Relaxed structures from a DFT study of Ca on Ga's site in Ga2O3 (C2/m)

They can include metastable forms and reference structures, such as a clean host or a free molecule. Learned potentials proposed many of the starting structures, and made any amorphous part.

A periodic cell (CaGa31O48, charge +1), relaxed in r2SCAN with forces of up to 0.33 eV/Å left:
80
Lattice="7.5168 1.5199 -5.6385 -6.1282 7.5993 -0.0024 4.7396 7.5993 5.6432" pbc="T T T"
O 3.478 6.07 -5.242
Ga 5.415 5.882 -4.825
Ga 5.316 2.98 -4.594
O 1.076 7.527 -4.276
O 7.243 3.009 -4.199
Ga 2.047 9.052 -4.171
Ga 2.12 6.035 -3.958
Ga 8.26 4.538 -3.947
O 4.984 4.56 -3.484
O 4.958 1.499 -3.441
O 4.191 7.981 -2.908
O 2.95 8.713 -2.457
O 2.556 3.021 -2.249
O 2.526 6.003 -2.176
O 8.755 7.589 -2.159
O 2.507 12.188 -2.154
Ga 5.434 4.576 -1.699
Ga -0.683 6.058 -1.666
Ga -0.705 9.146 -1.67
Ga 5.408 10.724 -1.665
O 6.427 9.168 -1.485
O 0.287 4.527 -1.372
O 6.382 6.153 -1.449
O 0.306 7.613 -1.42
Ga 5.393 7.673 -1.426
O 0.359 10.647 -1.446
O 6.437 12.199 -1.321
Ga 2.224 1.509 -1.087
Ga 2.207 4.492 -1.05
Ga 8.355 9.136 -1.066
Ga 8.313 6.126 -1.018
Ga 2.166 7.475 -0.977
Ga 2.174 10.796 -0.886
O 4.132 4.57 -0.368
O -2.019 5.893 -0.372
O -2.044 9.282 -0.427
O 4.07 10.642 -0.362
O 10.245 9.103 -0.333
O 4.081 13.662 -0.34
O 4.034 7.593 -0.228
O -4.208 7.582 0.175
O 2.041 9.162 0.209
O 2.004 3.053 0.328
O 2.062 6.002 0.346
O 8.15 7.617 0.342
O 8.169 10.624 0.338
O 2.006 12.223 0.401
Ga -2.195 10.685 1.022
Ga 3.911 15.177 1.048
Ga 3.925 6.085 1.083
Ca -2.149 7.624 1.132
Ga 3.915 9.125 1.062
Ga 3.939 12.187 1.063
O 5.829 9.099 1.312
O -0.307 4.565 1.442
O 5.833 6.105 1.361
O -0.022 7.583 1.377
O -0.263 10.623 1.364
O 5.829 12.14 1.378
Ga 6.825 10.619 1.633
Ga 0.809 6.036 1.71
Ga 6.853 7.604 1.681
Ga 0.807 9.143 1.659
Ga 0.654 12.173 1.704
O 3.558 4.6 2.201
O 3.49 7.623 2.223
O 3.519 10.643 2.17
O 3.55 13.676 2.216
O -2.736 9.404 2.301
O 1.22 9.141 3.442
O 1.265 15.177 3.411
O 1.17 12.141 3.451
Ga 4.067 10.61 3.917
Ga 4.036 7.587 3.971
Ga -2.115 12.165 3.974
O 5.051 9.101 4.201
O -1.094 13.667 4.224
Ga 0.802 10.622 4.584
Ga 0.82 13.67 4.576
O 2.738 10.525 5.235

A periodic cell (CaGa63O96, charge +1), relaxed in r2SCAN:
160
Lattice="0 -12.1589 0 10.8679 0 5.6456 -2.7772 -6.0795 11.2817" pbc="T T T"
O -0.278 -7.635 1.4
O -0.29 -4.58 1.376
O -0.314 -1.593 1.383
Ga 0.652 -12.224 1.478
O -0.276 -10.67 1.468
Ga 0.752 -9.148 1.696
Ga 0.7 -6.104 1.653
Ga 0.734 -3.085 1.688
O 3.559 -7.542 2.216
O 3.591 -4.511 2.152
O 3.407 -10.363 2.318
O 2.821 -1.113 2.743
O 1.577 -12.563 3.185
O 1.207 -6.089 3.422
O 1.137 -9.128 3.495
O 1.165 -3.111 3.474
Ga 4.013 -4.509 3.948
Ga 4.034 -10.532 3.994
Ga 4.056 -7.556 3.979
O 5.046 -12.088 4.193
O -1.024 -10.682 4.224
O 4.998 -2.955 4.185
Ga 4.019 -1.429 4.223
O 5.069 -9.055 4.329
O 5.032 -6.019 4.253
Ga 6.974 -12.132 4.588
Ga 6.973 -9.086 4.618
Ga 0.83 -7.568 4.598
Ga 6.94 -6.058 4.6
Ga 0.819 -4.606 4.611
Ga 6.938 -3.027 4.61
Ga 0.802 -13.799 4.67
Ga 0.792 -10.505 4.777
O 8.865 -12.16 5.307
O 2.686 -10.654 5.298
O 8.859 -9.116 5.315
O 2.719 -7.604 5.293
O 8.828 -6.07 5.294
O 2.716 -4.549 5.293
O 8.826 -3.049 5.3
O 2.656 -13.688 5.428
O 0.633 -12.149 5.902
O 6.791 -10.644 6
O 6.794 -7.585 6.004
O 0.671 -6.083 5.991
O 6.763 -4.537 5.986
O 0.638 -3.072 6.03
O 6.758 -1.503 5.99
O 0.651 -9.071 6.062
Ga 2.526 -12.168 6.735
Ga 8.676 -10.644 6.692
Ga 2.572 -9.092 6.711
Ga 8.685 -7.605 6.694
Ga 2.564 -6.08 6.692
Ga 8.668 -4.564 6.686
Ga 8.65 -1.539 6.683
Ga 2.526 -3.056 6.756
O -1.681 -13.674 6.961
O 4.448 -12.164 6.992
O -1.67 -10.635 6.977
O 4.462 -9.13 7.041
O -1.675 -7.584 7.016
O 4.462 -6.084 7.016
O -1.68 -4.575 7.01
O 4.45 -3.027 7.005
Ga -0.721 -15.2 7.31
Ga 5.458 -13.675 7.331
Ga -0.697 -12.163 7.274
Ga 5.466 -10.651 7.305
Ga -0.717 -9.11 7.339
Ga 5.464 -7.6 7.306
Ga -0.661 -6.076 7.3
Ga 5.442 -4.554 7.304
O 8.31 -12.172 7.844
O 2.157 -10.635 7.829
O 8.311 -6.086 7.841
O 8.288 -3.051 7.848
O 2.136 -13.673 7.896
O 8.313 -9.133 7.854
O 2.201 -7.594 7.858
O 2.194 -4.577 7.859
O -0.233 -12.168 9.046
O -0.245 -15.178 9.063
O 5.956 -13.672 9.085
O 5.933 -10.652 9.076
O -0.237 -9.142 9.093
O 5.926 -7.597 9.077
O -0.145 -6.087 9.051
O 5.927 -4.563 9.069
Ga 8.775 -12.174 9.616
Ga 2.701 -10.662 9.572
Ga 8.822 -9.14 9.613
Ga 2.68 -7.616 9.626
Ga 8.778 -6.092 9.613
Ga 2.664 -4.54 9.637
Ga 8.802 -3.05 9.607
Ga 2.655 -13.688 9.655
O 3.685 -15.188 9.892
O 9.825 -13.674 9.854
O 3.676 -12.175 9.887
O 3.669 -9.143 9.917
O 9.789 -7.604 9.921
O 3.641 -6.079 9.934
O 9.78 -4.577 9.914
Ga -0.559 -16.709 10.208
Ga 5.588 -15.198 10.231
Ga -0.591 -13.68 10.231
Ga 5.572 -12.161 10.246
Ga -0.619 -10.67 10.207
Ga 5.59 -9.125 10.223
Ga -0.578 -7.597 10.209
Ga 5.563 -6.076 10.238
O 1.332 -10.732 10.844
O 1.303 -16.545 10.862
O 7.48 -15.178 10.919
O 1.311 -13.652 10.94
O 7.461 -12.152 10.927
O 7.487 -9.145 10.914
O 1.32 -7.772 10.895
O 7.455 -6.083 10.922
O -0.856 -6.092 11.474
O -0.767 -15.165 11.619
O 5.399 -13.668 11.633
O -0.747 -12.143 11.617
O 5.387 -10.631 11.636
O 5.441 -7.64 11.606
O 5.439 -4.524 11.611
O -0.706 -9.124 11.666
Ga 1.236 -9.292 12.081
Ga 1.151 -15.152 12.325
Ga 7.273 -13.677 12.325
Ga 1.149 -12.176 12.319
Ga 7.277 -10.635 12.321
Ga 7.303 -7.595 12.308
Ga 7.295 -4.56 12.314
Ca 1.209 -6.044 12.41
O 3.064 -12.136 12.647
O 3.084 -15.188 12.683
O 3.042 -9.057 12.699
O 3.32 -6.066 12.728
Ga 4.053 -10.613 12.946
Ga 4.171 -16.663 12.98
Ga 4.068 -13.656 12.95
Ga 4.197 -7.605 12.982
O 6.926 -15.197 13.479
O 6.916 -12.151 13.474
O 6.918 -9.115 13.47
O 6.897 -6.081 13.47
O 4.548 -13.646 14.725
O 4.517 -10.609 14.72
O 4.599 -16.669 14.764
O 4.596 -7.607 14.768
Ga 7.394 -6.08 15.237
Ga 7.389 -15.197 15.259
Ga 7.362 -12.159 15.252
Ga 7.358 -9.117 15.254
O 8.384 -16.715 15.531
O 8.37 -13.666 15.537
O 8.359 -10.637 15.537
O 8.376 -7.612 15.517

A periodic cell (CaGa31O48, charge +1), relaxed in HSE06 with forces of up to 0.24 eV/Å left:
80
Lattice="7.5168 1.5199 -5.6385 -6.1282 7.5993 -0.0024 4.7396 7.5993 5.6432" pbc="T T T"
O 3.485 6.059 -5.233
Ga 5.426 5.871 -4.845
Ga 5.323 2.971 -4.599
O 1.084 7.526 -4.279
O 7.255 3.004 -4.203
Ga 2.049 9.049 -4.176
Ga 2.126 6.038 -3.954
Ga 8.255 4.534 -3.941
O 5.016 4.548 -3.494
O 4.986 1.494 -3.441
O 4.188 8.008 -2.907
O 2.978 8.686 -2.489
O 2.533 3.023 -2.247
O 2.511 6.004 -2.169
O 8.728 7.595 -2.164
O 2.485 12.188 -2.146
Ga 5.433 4.579 -1.702
Ga -0.676 6.061 -1.668
Ga -0.696 9.148 -1.669
Ga 5.398 10.717 -1.667
O 6.411 9.169 -1.46
O 0.284 4.531 -1.372
O 6.367 6.155 -1.445
O 0.305 7.613 -1.4
Ga 5.386 7.673 -1.437
O 0.35 10.652 -1.437
O 6.423 12.192 -1.316
Ga 2.227 1.507 -1.09
Ga 8.345 9.138 -1.068
Ga 2.204 4.493 -1.042
Ga 8.309 6.134 -1.023
Ga 2.166 7.473 -0.975
Ga 2.155 10.812 -0.859
O 4.127 4.569 -0.375
O -2.015 5.891 -0.383
O -2.043 9.278 -0.438
O 4.055 10.648 -0.37
O 10.241 9.102 -0.341
O 4.08 13.662 -0.348
O 4.036 7.594 -0.231
O -4.204 7.579 0.179
O 2.037 9.161 0.221
O 2.007 3.059 0.342
O 8.151 7.615 0.347
O 8.173 10.621 0.344
O 2.061 6.018 0.361
O 2.006 12.235 0.415
Ga -2.191 10.686 1.022
Ga 3.917 15.173 1.045
Ga 3.929 6.088 1.091
Ca -2.167 7.623 1.112
Ga 3.918 9.123 1.06
Ga 3.953 12.188 1.06
O 5.833 9.104 1.318
O -0.301 4.555 1.431
O 5.837 6.106 1.363
O -0.053 7.58 1.392
O -0.253 10.628 1.36
O 5.842 12.143 1.371
Ga 6.825 10.621 1.63
Ga 0.789 6.037 1.704
Ga 6.846 7.606 1.674
Ga 0.786 9.135 1.655
Ga 0.65 12.176 1.707
O 3.588 4.602 2.209
O 3.51 7.628 2.226
O 3.549 10.643 2.166
O 3.579 13.674 2.213
O -2.699 9.39 2.288
O 1.191 9.137 3.439
O 1.242 15.177 3.406
O 1.144 12.142 3.457
Ga 4.084 10.609 3.913
Ga 4.041 7.591 3.975
Ga -2.102 12.168 3.984
O 5.05 9.1 4.213
O -1.098 13.672 4.237
Ga 0.788 10.617 4.579
Ga 0.821 13.672 4.575
O 2.739 10.519 5.213

A periodic cell (CaGa31O48, charge +1), relaxed in DD-RSH-CAM with forces of up to 0.35 eV/Å left:
80
Lattice="7.5168 1.5199 -5.6385 -6.1282 7.5993 -0.0024 4.7396 7.5993 5.6432" pbc="T T T"
O 3.489 6.053 -5.224
Ga 5.427 5.856 -4.864
Ga 5.331 2.97 -4.608
O 1.094 7.525 -4.289
O 7.266 2.997 -4.211
Ga 2.056 9.043 -4.18
Ga 2.122 6.036 -3.954
Ga 8.244 4.534 -3.943
O 5.054 4.542 -3.498
O 5.025 1.494 -3.448
O 4.199 8.017 -2.892
O 2.964 8.666 -2.493
O 2.492 3.021 -2.243
O 2.478 6.003 -2.166
O 8.689 7.595 -2.159
O 2.451 12.191 -2.146
Ga 5.438 4.58 -1.703
Ga -0.668 6.06 -1.67
Ga -0.691 9.148 -1.672
Ga 5.403 10.72 -1.66
O 0.279 4.53 -1.364
O 6.357 6.159 -1.436
O 0.301 7.615 -1.39
Ga 5.379 7.677 -1.423
O 6.4 9.169 -1.436
O 0.346 10.653 -1.43
O 6.419 12.193 -1.307
Ga 2.219 1.506 -1.09
Ga 8.338 9.139 -1.06
Ga 2.197 4.492 -1.037
Ga 8.306 6.134 -1.018
Ga 2.165 7.468 -0.968
Ga 2.149 10.821 -0.846
O -2.05 9.285 -0.457
O 4.12 4.568 -0.387
O -2.022 5.88 -0.401
O 10.235 9.102 -0.35
O 4.048 10.654 -0.377
O 4.075 13.665 -0.359
O 4.026 7.597 -0.23
O -4.203 7.574 0.175
O 2.044 9.166 0.236
O 2.01 3.065 0.352
O 2.067 6.019 0.372
O 8.161 7.612 0.355
O 8.178 10.617 0.357
O 2.012 12.234 0.427
Ga -2.188 10.689 1.014
Ga 3.927 15.172 1.04
Ga 3.933 6.092 1.087
Ca -2.162 7.63 1.098
Ga 3.922 9.124 1.06
Ga 3.962 12.192 1.054
O 5.837 9.102 1.318
O -0.248 10.631 1.347
O -0.3 4.559 1.421
O 5.841 6.106 1.355
O -0.041 7.58 1.401
O 5.849 12.143 1.367
Ga 6.82 10.621 1.63
Ga 0.788 6.035 1.705
Ga 6.843 7.605 1.667
Ga 0.78 9.14 1.658
Ga 0.645 12.177 1.704
O 3.628 4.604 2.201
O 3.546 7.628 2.227
O 3.588 10.646 2.162
O 3.618 13.675 2.208
O -2.656 9.398 2.29
O 1.153 9.138 3.444
O 1.207 15.177 3.402
O 1.102 12.14 3.458
Ga 4.089 10.609 3.913
Ga 4.046 7.591 3.978
Ga -2.097 12.166 3.982
O 5.043 9.101 4.224
O -1.106 13.671 4.243
Ga 0.782 10.616 4.587
Ga 0.813 13.671 4.572
O 2.734 10.517 5.198
